Computed values

| Formula | Symmetry | Case | Functional | Theoretical band gap [eV] | lab value |
|---|---|---|---|---|---|
| LaYO3 | #156 | - | PBE | 4.08 | - |
| rocksalt ScN | #225 | - | HSE06 | 0.93 | band gap = 0.9 eV |
| Ge5Si3 | #8 | biaxial ε_∥ = +2%, (001) plane | LDA | 0.00 | - |
| K2SbNbO6 | Fm-3m | - | GW (G₀W₀@PBEsol) | 3.57 | - |
| Ti2GeO6 | #21 | +2.4% axial strain along [100] at fixed cross-section | HSEsol | 5.28 | - |
| BaPb2Zr3O9 | #38 | - | PBEsol | 3.19 | - |
| Ge2OF5 | #12 | - | PBE | 3.37 | - |
| Mn3SnC | #221 | biaxial ε_∥ = -2%, (001) plane | PBE | 0.00 | unstrained Mn3SnC (Pm-3m): band gap = 0 eV (a metal, no gap) |